Simulation summary

Calculations on cubic Lu₂O₃ with r2SCAN yield a shear modulus (isotropic average) of 74.2 GPa, a polycrystalline elastic modulus E of 192 GPa, a ν (polycrystalline) of 0.294, an elastic stiffness constant C11 of 239 GPa, an elastic stiffness constant C12 of 114 GPa and an elastic stiffness constant C13 of 114 GPa. Measurements on Lu2O3 (Ia-3) find a shear modulus of 69.31 GPa (Mn2O3 type, polycrystal, 293 K, 96% dense, resonance), a Young's modulus of 204 GPa (powder, sonic resonance) and a Poisson's ratio of 0.287 (polycrystal, 95.7% dense, 293 K, sonic resonance).
With rev-vdW-DF2, we obtain for rhombohedral PdCrO₂ (space group No. 166) a shear modulus (isotropic average) of 63.4 GPa, a polycrystalline elastic modulus E of 170 GPa, a ν (polycrystalline) of 0.339, an elastic stiffness constant C11 of 218 GPa, an elastic stiffness constant C12 of 99.9 GPa and an elastic stiffness constant C13 of 144 GPa.
With revPBE+D3, we obtain for skutterudite RhSb₃ a shear modulus (isotropic average) of 56.2 GPa, a polycrystalline elastic modulus E of 142 GPa, a ν (polycrystalline) of 0.267, an elastic stiffness constant C11 of 197 GPa, an elastic stiffness constant C12 of 54.6 GPa and an elastic stiffness constant C13 of 54.6 GPa.
With revPBE, we obtain for WB4 (space group P63/mmc) a shear modulus (isotropic average) of 207 GPa, a polycrystalline elastic modulus E of 501 GPa, a ν (polycrystalline) of 0.210, an elastic stiffness constant C11 of 542 GPa, an elastic stiffness constant C12 of 115 GPa and an elastic stiffness constant C13 of 99.3 GPa.
With PBEsol, we obtain for auricupride (Cu₃Au) a shear modulus (isotropic average) of 56.4 GPa, a polycrystalline elastic modulus E of 152 GPa, a ν (polycrystalline) of 0.352, an elastic stiffness constant C11 of 215 GPa, an elastic stiffness constant C12 of 149 GPa and an elastic stiffness constant C13 of 149 GPa. When it is measured, the C11 is 187 GPa (L1_2, single crystal, 298 K) and the C12 is 138.3 GPa (fcc, single crystal, ordered). When Cu3Au (fcc, Fm-3m) is measured, the Young's modulus is 114.74 GPa (polycrystal).
With OFR2, we obtain for chalcopyrite CuGaTe₂ a shear modulus (isotropic average) of 27.5 GPa, a polycrystalline elastic modulus E of 71.2 GPa, a ν (polycrystalline) of 0.294, an elastic stiffness constant C11 of 81.3 GPa, an elastic stiffness constant C12 of 45.9 GPa and an elastic stiffness constant C13 of 45.7 GPa. Experimentally, CuGaTe2 (I-42d) has a Young's modulus of 60.4 GPa (chalcopyrite, ultrasound).
Calculations on gamma-CuBr (space group F-43m) with LAK yield a shear modulus (isotropic average) of 11.3 GPa, a polycrystalline elastic modulus E of 31.2 GPa, a ν (polycrystalline) of 0.385, an elastic stiffness constant C11 of 54.7 GPa, an elastic stiffness constant C12 of 40.5 GPa and an elastic stiffness constant C13 of 40.5 GPa. Experimentally, CuBr (F-43m) has a C11 of 43.5 GPa and a C12 of 34.9 GPa.
Calculations on orthorhombic CsSCN (space group No. 62) with BEEF-vdW yield a shear modulus (isotropic average) of 3.81 GPa, a polycrystalline elastic modulus E of 10.2 GPa, a ν (polycrystalline) of 0.338, an elastic stiffness constant C11 of 17.1 GPa, an elastic stiffness constant C12 of 5.7 GPa and an elastic stiffness constant C13 of 11.3 GPa.
With HSE06+D3, we obtain for fluorite-type SrCl2 (space group Fm-3m) a shear modulus (isotropic average) of 15.8 GPa, a polycrystalline elastic modulus E of 41.8 GPa, a ν (polycrystalline) of 0.324, an elastic stiffness constant C11 of 76.8 GPa, an elastic stiffness constant C12 of 21.0 GPa and an elastic stiffness constant C13 of 21.0 GPa. When it is measured, the shear modulus is 14.41 GPa (fluorite, 298 K, Hill average of single-crystal constants, Brillouin scattering elastic constants), the Poisson's ratio is 0.313 (fluorite, single crystal, 300 K, isotropic Hill average from single-crystal elastic constants, ultrasonic pulse), the C11 is 70.2 GPa and the C12 is 16.4 GPa (195 K, ultrasonic pulse echo).
Calculations on B2 TiCo with MS2 yield a shear modulus (isotropic average) of 94.1 GPa, a polycrystalline elastic modulus E of 238 GPa, a ν (polycrystalline) of 0.264, an elastic stiffness constant C11 of 287 GPa, an elastic stiffness constant C12 of 108 GPa and an elastic stiffness constant C13 of 108 GPa. Experimentally, TiCo (Pm-3m) has a shear modulus of 54 GPa, a Young's modulus of 143 GPa, a C11 of 203 GPa (rectangular parallelepiped resonance) and a C12 of 129 GPa (rectangular parallelepiped resonance).
Calculations on marcasite-type FeSe₂ with OFR2 yield a shear modulus (isotropic average) of 102 GPa, a polycrystalline elastic modulus E of 243 GPa, a ν (polycrystalline) of 0.197, an elastic stiffness constant C11 of 246 GPa, an elastic stiffness constant C12 of 51.8 GPa and an elastic stiffness constant C13 of 92.7 GPa.
With optB88-vdW, we obtain for Pd a shear modulus (isotropic average) of 42.6 GPa, a polycrystalline elastic modulus E of 118 GPa, a ν (polycrystalline) of 0.384, an elastic stiffness constant C11 of 199 GPa, an elastic stiffness constant C12 of 154 GPa and an elastic stiffness constant C13 of 154 GPa. In the lab, Pd (Fm-3m) shows a shear modulus of 44.1 GPa (polycrystal, 293 K), a Young's modulus of 117 GPa (cold worked), a Poisson's ratio of 0.39 (fcc, 298 K, annealed), a C11 of 227.1 GPa (single crystal, 300 K) and a C12 of 176.04 GPa (fcc, single crystal, 300 K, adiabatic).